{"compound": "YInO3", "space_group": "P63cm", "system": "temperature: 300", "method": "Boltzmann equation in the hybrid HSE06", "direction-averaged lattice thermal conductivity κ_lat at 300 K from the HSE06 phonon BTE [W/(m·K)]": 11.53, "HSE06-BTE phonon thermal conductivity at 300 K, minimised over all directions [W/(m·K)]": 11.21, "max-to-min anisotropy ratio of the phonon thermal conductivity at 300 K from HSE06 BTE calculations": 1.09, "phonon ⟨Γ/ω⟩ at 300 K (HSE06, BTE) [%]": 1.96, "ratio of coherences' conductivity κ_C to total lattice thermal conductivity at 300 K (Boltzmann equation, HSE06) [%]": 5.05}
{"compound": "AlZnGd3S7", "space_group": "P63", "system": "temperature: 300", "method": "Boltzmann equation in the hybrid HSE06", "remark": "without scattering by spins", "direction-averaged lattice thermal conductivity κ_lat at 300 K from the HSE06 phonon BTE [W/(m·K)]": 0.86, "HSE06-BTE phonon thermal conductivity at 300 K, minimised over all directions [W/(m·K)]": 0.69, "max-to-min anisotropy ratio of the phonon thermal conductivity at 300 K from HSE06 BTE calculations": 1.72}
{"compound": "AlScCO", "space_group": "R-3m", "system": "temperature: 300, grain: 1", "method": "Boltzmann equation in the hybrid HSE06", "direction-averaged lattice thermal conductivity κ_lat at 300 K from the HSE06 phonon BTE [W/(m·K)]": 19.66, "HSE06-BTE phonon thermal conductivity at 300 K, minimised over all directions [W/(m·K)]": 17.55, "max-to-min anisotropy ratio of the phonon thermal conductivity at 300 K from HSE06 BTE calculations": 1.18, "phonon ⟨Γ/ω⟩ at 300 K (HSE06, BTE) [%]": 1.23, "ratio of coherences' conductivity κ_C to total lattice thermal conductivity at 300 K (Boltzmann equation, HSE06) [%]": 1.43, "HSE06 mean phonon thermal conductivity κ_ph from the Boltzmann transport equation at 300 K and 1 nm grain size [W/(m·K)]": 1.66}
{"compound": "Ge2Te3", "space_group": "P-31m", "system": "temperature: 300", "method": "Boltzmann equation in the hybrid HSE06+D3", "remark": "without scattering by electrons", "direction-averaged lattice thermal conductivity κ_lat at 300 K from the HSE06 phonon BTE [W/(m·K)]": 1.94, "HSE06-BTE phonon thermal conductivity at 300 K, minimised over all directions [W/(m·K)]": 1.55, "max-to-min anisotropy ratio of the phonon thermal conductivity at 300 K from HSE06 BTE calculations": 1.38}
{"compound": "MgCaSrAs2", "space_group": "Cmc21", "system": "temperature: 300", "method": "Boltzmann equation in the hybrid HSE06", "direction-averaged lattice thermal conductivity κ_lat at 300 K from the HSE06 phonon BTE [W/(m·K)]": 2.66, "HSE06-BTE phonon thermal conductivity at 300 K, minimised over all directions [W/(m·K)]": 2.07, "max-to-min anisotropy ratio of the phonon thermal conductivity at 300 K from HSE06 BTE calculations": 1.60, "phonon ⟨Γ/ω⟩ at 300 K (HSE06, BTE) [%]": 1.51, "ratio of coherences' conductivity κ_C to total lattice thermal conductivity at 300 K (Boltzmann equation, HSE06) [%]": 4.89}
{"compound": "Ca2LaRuO6", "space_group": "P21", "system": "temperature: 300", "method": "Boltzmann equation in the hybrid HSE06", "remark": "without scattering by spins", "direction-averaged lattice thermal conductivity κ_lat at 300 K from the HSE06 phonon BTE [W/(m·K)]": 2.01, "HSE06 lattice thermal conductivity along the least conductive direction at 300 K [W/(m·K)]": 1.84, "ratio of the largest to the smallest principal lattice thermal conductivity at 300 K calculated with the HSE06 hybrid functional": 1.14}
{"compound": "perovskite lanthanum rhodium oxide", "system": "temperature: 300", "method": "Boltzmann equation in the hybrid HSE06", "direction-averaged lattice thermal conductivity κ_lat at 300 K from the HSE06 phonon BTE [W/(m·K)]": 6.26, "HSE06-BTE phonon thermal conductivity at 300 K, minimised over all directions [W/(m·K)]": 5.80, "max-to-min anisotropy ratio of the phonon thermal conductivity at 300 K from HSE06 BTE calculations": 1.17, "phonon ⟨Γ/ω⟩ at 300 K (HSE06, BTE) [%]": 2.19, "ratio of coherences' conductivity κ_C to total lattice thermal conductivity at 300 K (Boltzmann equation, HSE06) [%]": 6.25, "experiment": "thermal conductivity = 1.5 W/(m K) (GdFeO3 type, polycrystal, 300 K)"}
{"compound": "cristobalite-type boron arsenate", "system": "temperature: 300", "method": "Boltzmann equation in the hybrid HSE06", "direction-averaged lattice thermal conductivity κ_lat at 300 K from the HSE06 phonon BTE [W/(m·K)]": 40.36, "HSE06-BTE phonon thermal conductivity at 300 K, minimised over all directions [W/(m·K)]": 34.11, "max-to-min anisotropy ratio of the phonon thermal conductivity at 300 K from HSE06 BTE calculations": 1.28, "phonon ⟨Γ/ω⟩ at 300 K (HSE06, BTE) [%]": 0.77, "ratio of coherences' conductivity κ_C to total lattice thermal conductivity at 300 K (Boltzmann equation, HSE06) [%]": 0.29}
{"compound": "NaP4N7", "space_group": "C2/c", "system": "temperature: 300", "method": "Boltzmann equation in the hybrid HSE06", "direction-averaged lattice thermal conductivity κ_lat at 300 K from the HSE06 phonon BTE [W/(m·K)]": 18.72, "HSE06-BTE phonon thermal conductivity at 300 K, minimised over all directions [W/(m·K)]": 10.89, "max-to-min anisotropy ratio of the phonon thermal conductivity at 300 K from HSE06 BTE calculations": 2.64, "phonon ⟨Γ/ω⟩ at 300 K (HSE06, BTE) [%]": 0.89, "ratio of coherences' conductivity κ_C to total lattice thermal conductivity at 300 K (Boltzmann equation, HSE06) [%]": 2.90}
{"compound": "Mg3NiO4", "space_group": "Pm-3m", "system": "temperature: 300", "method": "Boltzmann equation in the hybrid HSE06", "remark": "without scattering by spins", "direction-averaged lattice thermal conductivity κ_lat at 300 K from the HSE06 phonon BTE [W/(m·K)]": 37.68, "max-to-min anisotropy ratio of the phonon thermal conductivity at 300 K from HSE06 BTE calculations": 1.00}
{"compound": "InZn2AgTe4", "space_group": "I-4", "system": "temperature: 300, grain: 20", "method": "Boltzmann equation in the hybrid HSE06", "direction-averaged lattice thermal conductivity κ_lat at 300 K from the HSE06 phonon BTE [W/(m·K)]": 4.39, "HSE06-BTE phonon thermal conductivity at 300 K, minimised over all directions [W/(m·K)]": 4.32, "max-to-min anisotropy ratio of the phonon thermal conductivity at 300 K from HSE06 BTE calculations": 1.02, "phonon ⟨Γ/ω⟩ at 300 K (HSE06, BTE) [%]": 1.49, "ratio of coherences' conductivity κ_C to total lattice thermal conductivity at 300 K (Boltzmann equation, HSE06) [%]": 1.92, "average lattice thermal conductivity at 300 K for a grain size of 20 nm (HSE06) [W/(m·K)]": 1.09}
{"compound": "SnZrO4", "space_group": "Cmmm", "system": "temperature: 300", "method": "Boltzmann equation in the hybrid HSE06", "direction-averaged lattice thermal conductivity κ_lat at 300 K from the HSE06 phonon BTE [W/(m·K)]": 30.41, "HSE06-BTE phonon thermal conductivity at 300 K, minimised over all directions [W/(m·K)]": 24.82, "max-to-min anisotropy ratio of the phonon thermal conductivity at 300 K from HSE06 BTE calculations": 1.62, "phonon ⟨Γ/ω⟩ at 300 K (HSE06, BTE) [%]": 1.26, "ratio of coherences' conductivity κ_C to total lattice thermal conductivity at 300 K (Boltzmann equation, HSE06) [%]": 0.99}
{"compound": "Mg2SiO4", "space_group": "Fd-3m", "system": "temperature: 300", "method": "Boltzmann equation in the hybrid HSE06", "direction-averaged lattice thermal conductivity κ_lat at 300 K from the HSE06 phonon BTE [W/(m·K)]": 30.25, "HSE06-BTE phonon thermal conductivity at 300 K, minimised over all directions [W/(m·K)]": 30.25, "max-to-min anisotropy ratio of the phonon thermal conductivity at 300 K from HSE06 BTE calculations": 1.00, "phonon ⟨Γ/ω⟩ at 300 K (HSE06, BTE) [%]": 0.87, "ratio of coherences' conductivity κ_C to total lattice thermal conductivity at 300 K (Boltzmann equation, HSE06) [%]": 2.14, "experiment": "Mg2SiO4 (forsterite, Pnma): thermal conductivity = 3 W/(m K) (ceramic, 298 K)"}
{"compound": "CaB4O7 (calcium tetraborate)", "space_group": "Pmn21", "system": "temperature: 300", "method": "Boltzmann equation in the hybrid HSE06", "direction-averaged lattice thermal conductivity κ_lat at 300 K from the HSE06 phonon BTE [W/(m·K)]": 8.82, "HSE06-BTE phonon thermal conductivity at 300 K, minimised over all directions [W/(m·K)]": 5.83, "max-to-min anisotropy ratio of the phonon thermal conductivity at 300 K from HSE06 BTE calculations": 1.78, "phonon ⟨Γ/ω⟩ at 300 K (HSE06, BTE) [%]": 1.07, "ratio of coherences' conductivity κ_C to total lattice thermal conductivity at 300 K (Boltzmann equation, HSE06) [%]": 5.69}
{"compound": "SnZrO3", "space_group": "R-3", "system": "temperature: 300", "method": "Boltzmann equation in the hybrid HSE06+D3", "direction-averaged lattice thermal conductivity κ_lat at 300 K from the HSE06 phonon BTE [W/(m·K)]": 10.81, "phonon ⟨Γ/ω⟩ at 300 K (HSE06, BTE) [%]": 2.13, "ratio of coherences' conductivity κ_C to total lattice thermal conductivity at 300 K (Boltzmann equation, HSE06) [%]": 1.94}
{"compound": "Cu2GeTe2Se", "space_group": "Cc", "system": "temperature: 300", "method": "Boltzmann equation in the hybrid HSE06", "remark": "k-mesh untested", "direction-averaged lattice thermal conductivity κ_lat at 300 K from the HSE06 phonon BTE [W/(m·K)]": 3.43, "HSE06-BTE phonon thermal conductivity at 300 K, minimised over all directions [W/(m·K)]": 3.32, "max-to-min anisotropy ratio of the phonon thermal conductivity at 300 K from HSE06 BTE calculations": 1.06}
{"compound": "CuBa2TeO6", "space_group": "I4/mmm", "system": "temperature: 300, grain: 20", "method": "Boltzmann equation in the hybrid HSE06", "remark": "without scattering by spins", "direction-averaged lattice thermal conductivity κ_lat at 300 K from the HSE06 phonon BTE [W/(m·K)]": 3.19, "HSE06-BTE phonon thermal conductivity at 300 K, minimised over all directions [W/(m·K)]": 1.70, "max-to-min anisotropy ratio of the phonon thermal conductivity at 300 K from HSE06 BTE calculations": 2.31, "average lattice thermal conductivity at 300 K for a grain size of 20 nm (HSE06) [W/(m·K)]": 2.22}
{"compound": "Hg3MgTe4", "space_group": "P-43m", "system": "temperature: 300", "method": "Boltzmann equation in the hybrid HSE06", "direction-averaged lattice thermal conductivity κ_lat at 300 K from the HSE06 phonon BTE [W/(m·K)]": 1.15, "HSE06-BTE phonon thermal conductivity at 300 K, minimised over all directions [W/(m·K)]": 1.15, "max-to-min anisotropy ratio of the phonon thermal conductivity at 300 K from HSE06 BTE calculations": 1.00, "phonon ⟨Γ/ω⟩ at 300 K (HSE06, BTE) [%]": 6.32, "ratio of coherences' conductivity κ_C to total lattice thermal conductivity at 300 K (Boltzmann equation, HSE06) [%]": 7.73}
{"compound": "ZnMgS2", "space_group": "Pna21", "system": "temperature: 300", "method": "Boltzmann equation in the hybrid HSE06", "direction-averaged lattice thermal conductivity κ_lat at 300 K from the HSE06 phonon BTE [W/(m·K)]": 12.87, "HSE06 lattice thermal conductivity along the least conductive direction at 300 K [W/(m·K)]": 12.3, "max-to-min anisotropy ratio of the phonon thermal conductivity at 300 K from HSE06 BTE calculations": 1.09, "phonon ⟨Γ/ω⟩ at 300 K (HSE06, BTE) [%]": 1.01, "ratio of coherences' conductivity κ_C to total lattice thermal conductivity at 300 K (Boltzmann equation, HSE06) [%]": 1.34}
{"compound": "Ga2Te3 (gallium sesquitelluride)", "space_group": "Cc", "system": "temperature: 300", "method": "Boltzmann equation in the hybrid HSE06", "direction-averaged lattice thermal conductivity κ_lat at 300 K from the HSE06 phonon BTE [W/(m·K)]": 2.97, "HSE06-BTE phonon thermal conductivity at 300 K, minimised over all directions [W/(m·K)]": 2.45, "max-to-min anisotropy ratio of the phonon thermal conductivity at 300 K from HSE06 BTE calculations": 1.45, "phonon ⟨Γ/ω⟩ at 300 K (HSE06, BTE) [%]": 1.19, "ratio of coherences' conductivity κ_C to total lattice thermal conductivity at 300 K (Boltzmann equation, HSE06) [%]": 1.97, "experiment": "Ga2Te3 (sphalerite, F-43m): thermal conductivity = 0.469 W/(m K) (300 K, lattice part)"}
{"compound": "LiSrSbS3", "space_group": "P21/c", "system": "temperature: 300", "method": "Boltzmann equation in the hybrid HSE06", "direction-averaged lattice thermal conductivity κ_lat at 300 K from the HSE06 phonon BTE [W/(m·K)]": 1.22, "HSE06-BTE phonon thermal conductivity at 300 K, minimised over all directions [W/(m·K)]": 1.08, "max-to-min anisotropy ratio of the phonon thermal conductivity at 300 K from HSE06 BTE calculations": 1.30, "phonon ⟨Γ/ω⟩ at 300 K (HSE06, BTE) [%]": 4.24, "ratio of coherences' conductivity κ_C to total lattice thermal conductivity at 300 K (Boltzmann equation, HSE06) [%]": 16.34}
{"compound": "zincblende beryllium monosulfide", "space_group": "F-43m", "system": "temperature: 300", "method": "Boltzmann equation in the hybrid HSE06", "direction-averaged lattice thermal conductivity κ_lat at 300 K from the HSE06 phonon BTE [W/(m·K)]": 168.79, "HSE06-BTE phonon thermal conductivity at 300 K, minimised over all directions [W/(m·K)]": 168.79, "max-to-min anisotropy ratio of the phonon thermal conductivity at 300 K from HSE06 BTE calculations": 1.00, "phonon ⟨Γ/ω⟩ at 300 K (HSE06, BTE) [%]": 0.30, "ratio of coherences' conductivity κ_C to total lattice thermal conductivity at 300 K (Boltzmann equation, HSE06) [%]": 0.47}
{"compound": "CdCu2SiSe3S", "space_group": "Cm", "system": "temperature: 300", "method": "Boltzmann equation in the hybrid HSE06", "direction-averaged lattice thermal conductivity κ_lat at 300 K from the HSE06 phonon BTE [W/(m·K)]": 3.26, "HSE06-BTE phonon thermal conductivity at 300 K, minimised over all directions [W/(m·K)]": 2.96, "max-to-min anisotropy ratio of the phonon thermal conductivity at 300 K from HSE06 BTE calculations": 1.16, "phonon ⟨Γ/ω⟩ at 300 K (HSE06, BTE) [%]": 3.52, "ratio of coherences' conductivity κ_C to total lattice thermal conductivity at 300 K (Boltzmann equation, HSE06) [%]": 3.27}
{"compound": "ZrS3 (zirconium trisulphide)", "space_group": "P21/m", "system": "temperature: 300", "method": "Boltzmann equation in the hybrid HSE06+D3", "direction-averaged lattice thermal conductivity κ_lat at 300 K from the HSE06 phonon BTE [W/(m·K)]": 13.21, "HSE06-BTE phonon thermal conductivity at 300 K, minimised over all directions [W/(m·K)]": 2.38, "max-to-min anisotropy ratio of the phonon thermal conductivity at 300 K from HSE06 BTE calculations": 9.87, "phonon ⟨Γ/ω⟩ at 300 K (HSE06, BTE) [%]": 0.90, "ratio of coherences' conductivity κ_C to total lattice thermal conductivity at 300 K (Boltzmann equation, HSE06) [%]": 1.00}
{"compound": "LaMoO3", "space_group": "Pnma", "system": "temperature: 300", "method": "Boltzmann equation in the hybrid HSE06", "remark": "without scattering by spins", "direction-averaged lattice thermal conductivity κ_lat at 300 K from the HSE06 phonon BTE [W/(m·K)]": 5.21, "HSE06-BTE phonon thermal conductivity at 300 K, minimised over all directions [W/(m·K)]": 4.85, "max-to-min anisotropy ratio of the phonon thermal conductivity at 300 K from HSE06 BTE calculations": 1.14}
{"compound": "CdHgTeSe", "space_group": "R3m", "system": "temperature: 300", "method": "Boltzmann equation in the hybrid HSE06", "remark": "k-mesh untested", "direction-averaged lattice thermal conductivity κ_lat at 300 K from the HSE06 phonon BTE [W/(m·K)]": 1.91, "HSE06-BTE phonon thermal conductivity at 300 K, minimised over all directions [W/(m·K)]": 1.70, "max-to-min anisotropy ratio of the phonon thermal conductivity at 300 K from HSE06 BTE calculations": 1.19}
{"compound": "MoTbO4F", "space_group": "P21/c", "system": "temperature: 300", "method": "Boltzmann equation in the hybrid HSE06", "direction-averaged lattice thermal conductivity κ_lat at 300 K from the HSE06 phonon BTE [W/(m·K)]": 2.37, "HSE06-BTE phonon thermal conductivity at 300 K, minimised over all directions [W/(m·K)]": 2.17, "max-to-min anisotropy ratio of the phonon thermal conductivity at 300 K from HSE06 BTE calculations": 1.23, "phonon ⟨Γ/ω⟩ at 300 K (HSE06, BTE) [%]": 2.93, "ratio of coherences' conductivity κ_C to total lattice thermal conductivity at 300 K (Boltzmann equation, HSE06) [%]": 14.60}
{"compound": "CdBiO3", "space_group": "R3", "system": "temperature: 300", "method": "Boltzmann equation in the hybrid HSE06", "direction-averaged lattice thermal conductivity κ_lat at 300 K from the HSE06 phonon BTE [W/(m·K)]": 2.33, "HSE06-BTE phonon thermal conductivity at 300 K, minimised over all directions [W/(m·K)]": 1.84, "max-to-min anisotropy ratio of the phonon thermal conductivity at 300 K from HSE06 BTE calculations": 1.40, "phonon ⟨Γ/ω⟩ at 300 K (HSE06, BTE) [%]": 5.50, "ratio of coherences' conductivity κ_C to total lattice thermal conductivity at 300 K (Boltzmann equation, HSE06) [%]": 20.00}
{"compound": "Ga3Cu3SiSe8", "space_group": "P-4", "system": "temperature: 300", "method": "Boltzmann equation in the hybrid HSE06", "direction-averaged lattice thermal conductivity κ_lat at 300 K from the HSE06 phonon BTE [W/(m·K)]": 5.20, "HSE06-BTE phonon thermal conductivity at 300 K, minimised over all directions [W/(m·K)]": 4.86, "max-to-min anisotropy ratio of the phonon thermal conductivity at 300 K from HSE06 BTE calculations": 1.21, "phonon ⟨Γ/ω⟩ at 300 K (HSE06, BTE) [%]": 1.75}
{"compound": "Sc3GaO6", "space_group": "Ia-3", "system": "temperature: 300", "method": "Boltzmann equation in the hybrid HSE06", "direction-averaged lattice thermal conductivity κ_lat at 300 K from the HSE06 phonon BTE [W/(m·K)]": 5.73, "HSE06 lattice thermal conductivity along the least conductive direction at 300 K [W/(m·K)]": 5.73, "max-to-min anisotropy ratio of the phonon thermal conductivity at 300 K from HSE06 BTE calculations": 1.00, "phonon ⟨Γ/ω⟩ at 300 K (HSE06, BTE) [%]": 2.28, "ratio of coherences' conductivity κ_C to total lattice thermal conductivity at 300 K (Boltzmann equation, HSE06) [%]": 19.29}
{"compound": "beta-gallium monosulfide", "system": "temperature: 300", "method": "Boltzmann equation in the hybrid HSE06+D3", "direction-averaged lattice thermal conductivity κ_lat at 300 K from the HSE06 phonon BTE [W/(m·K)]": 29.19, "HSE06-BTE phonon thermal conductivity at 300 K, minimised over all directions [W/(m·K)]": 4.39, "max-to-min anisotropy ratio of the phonon thermal conductivity at 300 K from HSE06 BTE calculations": 9.48, "phonon ⟨Γ/ω⟩ at 300 K (HSE06, BTE) [%]": 0.50, "ratio of coherences' conductivity κ_C to total lattice thermal conductivity at 300 K (Boltzmann equation, HSE06) [%]": 0.00, "experiment": "thermal conductivity = 10 W/(m K) (single crystal, in the basal plane, 295 K, steady-state heat flow)"}
{"compound": "AlYSe3", "space_group": "Pm", "system": "temperature: 300", "method": "Boltzmann equation in the hybrid HSE06", "direction-averaged lattice thermal conductivity κ_lat at 300 K from the HSE06 phonon BTE [W/(m·K)]": 1.56, "HSE06-BTE phonon thermal conductivity at 300 K, minimised over all directions [W/(m·K)]": 0.67, "max-to-min anisotropy ratio of the phonon thermal conductivity at 300 K from HSE06 BTE calculations": 4.09, "phonon ⟨Γ/ω⟩ at 300 K (HSE06, BTE) [%]": 3.40, "ratio of coherences' conductivity κ_C to total lattice thermal conductivity at 300 K (Boltzmann equation, HSE06) [%]": 8.00}